[SevenNet-0 (machine-learned potential)] Cu3S2Se (R3m): atomic volume = 19 Å³ per atom
[r2SCAN] Cs2SrZn2Se2S2 (C2/m): atomic volume = 30 Å³ per atom
[PBEsol] Ba6Cu2AuBi3 (Immm): atomic volume = 34 Å³ per atom
[LDA] W2TiCuAl8 (P312): atomic volume = 15 Å³ per atom
[HISS] hcp Ti, +1% strain applied along the [0001] axis: atomic volume = 17 Å³ per atom; vs experiment: unstrained Ti (P63/mmc): volume 17.66 Å³/atom (diffraction)
[HSE06] cubic Zr3N4, +2% isotropic strain within the (001) plane: atomic volume = 11 Å³ per atom; vs experiment: unstrained Zr3N4 (I-43d): volume 10.94 Å³/atom (diffraction)
[PBEsol] WCoPt (Imm2): atomic volume = 13 Å³ per atom
[r²SCAN+D3(BJ)] Zr2PtS3Se3 (P3m1): atomic volume = 23 Å³ per atom
[HISS] Ti3Mo2 (R-3m), -1% isotropic strain within the (0001) plane: atomic volume = 16 Å³ per atom
[r2SCAN] W6AlGe (Pm-3): atomic volume = 15 Å³ per atom
[PET-MAD-S 1.6 (machine-learned potential)] In3BP4 (R3m): atomic volume = 22 Å³ per atom
[PBEsol] FrZnI3 (P63/mmc): atomic volume = 39 Å³ per atom
[r2SCAN] In3AlP2N2 (Pmm2): atomic volume = 19 Å³ per atom
[HSE06] Ti2PtAl3 (P3m1): atomic volume = 16 Å³ per atom
[HSE06] La3YAg4Te8 (P1): atomic volume = 32 Å³ per atom
[PET-OMat-S (machine-learned potential)] In4AsBi3 (P-43m): atomic volume = 37 Å³ per atom